Simulation summary

We ran r²SCAN+rVV10 on C16H48Ge4Al2P2 in P-1 (remark: doubtful) and found that its directional harmonic mean hole mass ⟨1/mh*⟩⁻¹ is 3.337 m0.
When MoPd in Pm-3m is calculated with PBEsol, the enthalpy of formation is 0.45 eV per atom.
When IrCo2CuGa4 in R-3m is calculated with r²SCAN (remark: doubtful: a missing or small moment may come from starting with too little spin, or none), the average DOS within approximately ±0.2 eV of the Fermi level is 0.517 states/eV per atom, the second-order elastic constant C11 is 288.3 GPa, the second-order elastic constant C12 is 151.2 GPa, the second-order elastic constant C13 is 128.0 GPa, the second-order elastic constant C33 is 324.8 GPa and the second-order elastic constant C44 is 20.76 GPa.
When TaB2 (P6/mmm) is measured, the volume is 8.81 Å³/atom (diffraction). We ran AM05 on AlB2-type TaB2 and found that its volume is 9.0 A^3/atom.
When CoPtO4 in I41md (no spin) is calculated with rMS-RPBEl, the average DOS within approximately ±0.4 eV of the Fermi level is 0.584 states/eV per atom.
Measurements on B (R-3m) find a = 4.908, c = 12.567 Å (α-rhombohedral). Measurements on B (rhombohedral, R-3m) find a density of 2.3 g/cm³ (293 K). When α-rhombohedral B is calculated with r²SCAN, the lattice parameter a is 4.900 Å, the lattice parameter c is 12.52 Å, the density ρ is 2.483 g/cm3 and the avg. NN distance rNN is 1.720 Å.
When Be2ZnS2Se in Cmc21 is calculated with MACE-MPA-0 (machine-learned potential), the enthalpy of formation is -0.89 eV per atom.
When CuOF in C2/m is calculated with r²SCAN+D3(BJ) (remark: doubtful), the net spin moment is 0.33 μB per atom.
We ran rVV10 on Pd2Pb3 in P63/mmc and found that its enthalpy of formation is -0.19 eV per atom.
When Ti3VAl2N2 in P-3m1 is calculated with HSE06, the average DOS within approximately ±0.4 eV of the Fermi level is 0.329 states/eV per atom.
We ran r²SCAN+D3(BJ) on C2N2S in Cmce and found that its me* is 1.44 m0.
We ran SevenNet-l3i5 (machine-learned potential) on CoAgNi6 in P2/m and found that its volume is 11.8 A^3/atom.